compound; theory; atomic volume [Å3/atom]; experiment
cubic Laves phase Ir2La; r2SCAN meta-GGA; 19.0; volume 18.92 Å³/atom (diffraction)